First-principles data

DFT (PBEsol) run on trigonal HfVTiN3 (space group P-3m1), 33% unlike-species pairs, P-3m1 ordering finished: energy of formation = -1.7 eV per atom
PBE+U run on tetragonal Lu2MnO4 (space group P4/ncc) finished: lattice constant a = 7.914 Å, lattice constant c = 5.857 Å
PET-OMAD-S (machine-learned potential) run on orthorhombic TiSi (space group Cmmm), ε_[001] = -3%, uniaxial finished: lowest optical phonon at the zone centre (negative if imaginary) = 196.2 cm⁻¹
PET-OMat-S (machine-learned potential) run on tetragonal Nb3Ga2 (space group P4/mbm) finished: volume = 17 Å³ per atom [experimental value: volume 16.77 Å³/atom (diffraction)]